DFT (PBEsol) predicts that Y2InCu3O6 (space group C2/m) (remark: without LO-TO splitting) has a highest phonon wavenumber at q = 0 (without LO–TO splitting) of 665 cm-1. hybrid DFT (HSE06) predicts that LaNi2As2 (space group P-3m1) has a DOS near EF (about ±0.2 eV) of 0.434 states/eV per atom. evGW0@r2SCAN gives rubidium iodate (space group Pmn2_1) a photon energy at which the absorption coefficient reaches 10 μm⁻¹ of 4.646 eV, an optical reflectivity at a wavelength of 589 nm of 10.98 %, a refractive index n (λ = 589 nm) of 1.991, an Im(ñ) at 589 nm of 0.000, a refractive index n (λ = 193 nm) of 2.134 and an Im(ñ) at 193 nm of 0.945. SevenNet-0+D3(BJ) (machine-learned potential) predicts that Th3S3H3IBr2 (space group Cm) (remark: doubtful: it relaxed to a cell whose proportions differ from the given one's by over 8%) has a mean atomic volume of 22 Å^3/atom. DFT (PBEsol) predicts that LiAgTe (space group Cmme) has a lowest optical phonon frequency at Γ (imaginary shown as negative) of -26.92 cm-1, a ⟨ε∞⟩ of 6.467 and a directionally averaged long-wavelength refractive index of 2.543. SevenNet-0 (machine-learned potential) gives AgGeSiAsP2 (space group P1) (remark: doubtful: it relaxed to a cell whose proportions differ from the given one's by over 8%) a polycrystalline shear modulus in the Voigt-Reuss-Hill approximation of 17.76 GPa, an isotropic Young's modulus in the Voigt–Reuss–Hill (VRH) scheme of 48.23 GPa, a highest Gamma-point phonon wavenumber of the calculated cell of 408.1 cm-1, an energy relative to the composition-weighted average of AgGeSiP3 and AgGeSiAs3 in their Cm forms of -23.38 meV/atom, a Poisson's ratio νH in the Hill approximation of 0.358 and an isotropic aggregate VP of 4.246 km s⁻¹. PET-MAD-S 1.6+D3(BJ) (machine-learned potential) predicts that AlRhF6 (space group R-3) has a compression modulus of 57 GPa. DFT (r2SCAN) predicts that ZrTiGe2O8 (space group Immm) (external pressure of 10 GPa) (remark: without LO-TO splitting) has a highest phonon wavenumber at q = 0 (without LO–TO splitting) of 883 cm-1. DFT (LDA) predicts that tin(II) oxide (space group Pmn2_1) (under biaxial strain of +1% in the (001) plane) (remark: doubtful: it relaxed to a cell whose proportions differ from the given one's by over 8%) has a mean atomic volume of 17 Å^3/atom. Measurements on unstrained SnO (P4/nmm) find a volume of 18.13 Å³/atom (296 K, diffraction). DFT (PBEsol) predicts that Rb4Li4Te3Se (space group I4mm) has an electron effective mass of 0.24 mₑ. PET-OMat-S (machine-learned potential) predicts that Nb3W2 (space group I4/mmm) has a C44 of 31.45 GPa, a Poisson's ratio νH in the Hill approximation of 0.402, an isotropic aggregate VP of 4.672 km s⁻¹, a polycrystalline shear wave velocity of 1.889 km s⁻¹ and an elastic-constant Debye temperature TD of 246.1 K. r2SCAN+rVV10 gives WPtS2Se2 (space group C2/m) a ⟨dNN⟩ (W site, 6-fold coordination) of 2.489 Å. WC predicts that Mn2FeZn (space group P4/mmm) has a DOS near EF (about ±0.2 eV) of 0.876 states/eV per atom, an average Fermi velocity of 1.616 10⁵ m/s, a spin polarization near the Fermi level of 34.28 % and a maximum spin magnetic moment on a single atom of 2.307 Bohr magnetons. DFT (PBEsol) gives Ag2TiSe3 (space group Imm2) (remark: doubtful) a ⟨ε∞⟩ of 11.39 and a directionally averaged long-wavelength refractive index of 3.376. DFT (r2SCAN) predicts that MgCd2Hg2S5 (space group Imm2) has an electron effective mass of 0.14 mₑ. DFT (r2SCAN) gives AgCd2InSe2S2 (space group Fmm2) (remark: doubtful) a ⟨ε∞⟩ of 6.604 and a directionally averaged long-wavelength refractive index of 2.570. optB88-vdW predicts that ZnRh3 (space group I4/mmm) has a mean atomic volume of 14 Å^3/atom. DFT (r2SCAN) gives ZrNi6Al (space group P4/mmm) (external pressure of 4 GPa) a volumetric change of -1.947 %. sX-LDA predicts that magnesium telluride (space group P4_2/mnm) (external pressure of 1.5 GPa) has a computed Eg (direct) of 2.803 eV. Measurements on MgTe (F-43m) at ambient pressure find a band gap of 3.67 eV (2 K). DFT (PBEsol) predicts that Sr2ZnO2Cl2 (space group C2/m) has a formation energy of -2.3 eV/atom. DFT (PBEsol) gives InNbO4 (space group Cmcm) a computed Eg (direct) of 3.558 eV. DFT (PBEsol) gives HfRhPdAg (space group Pmmm) a DOS near EF (about ±0.2 eV) of 0.190 states/eV per atom, an average Fermi velocity of 3.735 10⁵ m/s, a polycrystalline shear modulus in the Voigt-Reuss-Hill approximation of 90.25 GPa, an isotropic Young's modulus in the Voigt–Reuss–Hill (VRH) scheme of 234.5 GPa, a Poisson's ratio νH in the Hill approximation of 0.299 and an isotropic aggregate VP of 4.907 km s⁻¹. MACE-MPA-0 (machine-learned potential) gives MgBi4O8 (space group P-1) a mean atomic volume of 16 Å^3/atom. DFT (PBEsol) predicts that Zr2AuCu (space group P4/mmm) has a polycrystalline shear wave velocity of 1.444 km s⁻¹ and an elastic-constant Debye temperature TD of 186.0 K. DFT (PBEsol) gives BeCu2I4 (space group I-42m) a total (electronic + ionic) dielectric constant of 7. PET-OMAD-S (machine-learned potential) predicts that Hf2O (space group P-3m1) has a C44 of 99.41 GPa, a Poisson's ratio νH in the Hill approximation of 0.274, an isotropic aggregate VP of 4.536 km s⁻¹, a polycrystalline shear wave velocity of 2.531 km s⁻¹ and an elastic-constant Debye temperature TD of 340.2 K. DFT (PBEsol) gives Ba2Bi2O2Te2S (space group C2/m) an electron effective mass of 0.27 mₑ. DFT (r2SCAN) gives ScCa2BiO6 (space group R3) (under +2.25% shear between [0001] and [11-20]) an average distance from each atom to its closest neighbor of 2.119 Å, a minimum first-shell coordination distance d_min of Ca of 2.318 Å and a longest Ca bond length in the first coordination shell of 2.499 Å. RPA@PBEsol predicts that Hf3Co (space group P4/mmm) (remark: doubtful: it includes the strain energy of another functional's geometry) has a formation energy of -0.1 eV/atom. hybrid DFT (HSE06) gives η-AuSn4 (space group Ccce) (under biaxial strain of +1.6% in the (010) plane) a computed bandgap of 0.0 eV. SevenNet-0 (machine-learned potential) gives ScIn2GaN4 (space group Pmm2) a mean atomic volume of 12 Å^3/atom. DFT (PBEsol) predicts that ZrRuRh2B (space group P4/mmm) (remark: without LO-TO splitting) has a highest phonon wavenumber at q = 0 (without LO–TO splitting) of 620 cm-1.